How well do first-principles methods describe UAsTe (I4/mmm)?

### Density
| source | value | notes |
|---|---|---|
| measured | 9.836 g/cm³ | UGeTe type, X-ray diffraction |
| PBE | 9.7 g/cm³ | calculated |
| r2SCAN+rVV10 | 9.5 g/cm³ | calculated |
| r2SCAN | 9.36 g/cm³ | calculated |
| PBEsol | 10.35 g/cm³ | calculated |

### Band gap
| source | value | notes |
|---|---|---|
| measured | 0 eV | UGeTe type, metallic, no gap |
| r2SCAN | 0.00 eV | calculated |
| MVS | 0.00 eV | calculated |
| HSE03 | 0.00 eV | calculated |
| LDA | 0.00 eV | calculated |
| r2SCAN+rVV10 | 0.00 eV | calculated |
| LDA (VWN) | 0.00 eV | calculated |
| PBEsol | 0.00 eV | calculated |
| PBE | 0.00 eV | calculated |
| N12-SX | 0.00 eV | calculated |
| HSE06 | 0.00 eV | calculated |

### Volume
| source | value | notes |
|---|---|---|
| measured | 24.79 Å³/atom | diffraction |
| PET-OMat-S (machine-learned potential) | 24.86 Å³/atom | calculated |
| r2SCAN+rVV10 | 25.44 Å³/atom | calculated |
| r2SCAN | 26.04 Å³/atom | calculated |
| LDA | 23.03 Å³/atom | calculated |
| PBEsol | 23.56 Å³/atom | calculated |
| SevenNet-l3i5 (machine-learned potential) | 24.94 Å³/atom | calculated |
| PBE | 25.13 Å³/atom | calculated |